Formula & Space group & Case & Method & Computed band gap [eV] & experiment \\
\hline
trigonal TiSi$_2$C$_3$ & #156 & -1% uniaxial strain along [0001] & B3PW91 & 2.45 & - \\
rhombohedral In$_2$AlRbI$_6$ & #146 & - & PBEsol & 1.49 & - \\
tetragonal ScBaSiF & #129 & -0.75% biaxial strain in the (100) plane & LDA & 0.42 & - \\
ZnTlAlSe3Te & P1 & - & GW (G0W0 from r²SCAN) & 1.46 & - \\
rhombohedral PbFrF$_3$ & #161 & - & r2SCAN & 3.83 & - \\
trigonal InLuY$_2$Mg$_2$ & #164 & +0.75% biaxial strain in the (0001) plane & OFR2 & 0.00 & - \\
monoclinic pentalithium gallate (Li$_5$GaO$_4$) & #10 & on the lattice of Li5InO4 & evGW0@r²SCAN & 5.78 & - \\
tetragonal GaPd$_2$Sc & #123 & - & SCAN & 0.00 & - \\
zinc blende magnesium telluride & - & - & rMGGAC & 3.67 & band gap = 3.4 eV (zincblende, direct, low temperature) \\
trigonal BiCdTlCl$_6$ & #149 & - & evGW0@PBEsol & 5.41 & - \\
Al5As3Sb2 & Imm2 & +3% biaxial strain in the (001) plane, other dimensions held & HSE06 & 1.52 & - \\
orthorhombic AlIn$_2$BSb$_4$ & #38 & - & SCAN & 0.00 & - \\
rhombohedral ordered Mg$_{0.4}$Cd$_{0.6}$S & #160 & +1.5% biaxial strain in the (0001) plane, other dimensions held & MN15 & 3.94 & - \\
cubic ZnBe$_2$ & #227 & - & HSE06 & 0.00 & - \\
monoclinic lithium hydrogen selenide (LiHSe) & #9 & - & HSE06 & 3.88 & - \\
orthorhombic BaSiN$_2$ & #64 & - & r²SCAN0 & 5.19 & optical gap = 4.1 eV (roughly, at an unstated temperature) \\
orthorhombic AuKS & #63 & - & HSE06 & 2.97 & - \\
Sc4Bi3Te & Cmmm & - & LDA & 0.00 & - \\
monoclinic HfK$_2$Cl$_2$I$_4$ & #12 & +2.4% uniaxial strain along [001], other dimensions held & evGW@r²SCAN & 5.11 & - \\
tetragonal ordered MnIn$_{0.5}$Al$_{0.5}$ & #123 & - & r2SCAN & 0.00 & - \\
MnGa2S4 & I-4 & +3% biaxial strain in the (001) plane & HSE06 & 3.19 & unstrained MnGa2S4 (I-4): band gap = 3.75 eV (single crystal, along c, spectroscopic ellipsometry) \\
Cd5MgS4Se2 & Pmm2 & - & SCAN & 1.52 & - \\
rhombohedral ZnMg$_5$ & #155 & - & LDA & 0.00 & - \\
tetragonal ZnSiSb$_2$ & #122 & - & HSE06 & 1.15 & - \\
monoclinic Ga$_6$Sr$_5$Ba & #8 & - & HSE06 & 0.00 & - \\
hexagonal AlTaTi & #194 & - & PBEsol+DMFT & 0.00 & - \\
tetragonal SnY$_2$La & #99 & - & r2SCAN & 0.00 & - \\
Sc2Rh3In2 & R-3m & - & optB88-vdW & 0.00 & - \\
orthorhombic CoRhMo$_2$ & #47 & +1.2% uniaxial strain along [001] & r2SCAN & 0.00 & - \\
Hf2PdAl3 & R-3m & on the lattice of Hf2NiAl3 & SCAN & 0.00 & - \\
monoclinic InLuF$_4$ & #15 & - & HSE03+SOC & 3.56 & - \\
tetragonal Sn$_2$YMg & #123 & - & HSEsol & 0.00 & - \\